Computed values

ordered W0.25Mo0.75Se2 (P-6m2), point defect Nb_Mo (site 1 of 2), substituted fraction x = 1/9 by PBEsol (remark: doubtful) => net spin moment of the cell 0.223 μB, largest spin moment on one atom 0.063 μB
KNbO3 (P4mm), Rb incorporated on the K sublattice, substituted fraction x = 1/8 by MACE-MPA-0 (machine-learned potential) => substitution energy 0.41 eV
ordered PbS0.5Se0.5(11-20) surface (P3m1), thickness t = 6.3 Å by HSE06 => computed band gap 0.98 eV; vs experiment: bulk PbS0.5Se0.5 (alloy, Fm-3m): band gap 0.33 eV (300 K)
Ta2NbP3, thin (10-10)-oriented layer, film thickness ca. 10 Å, Miller–Bravais indices {11-20} in the hexagonal parent, W substitution at the outermost Ta positions by r2SCAN+rVV10 => density of states within about 0.2 eV of the Fermi level 0.610 states/eV per atom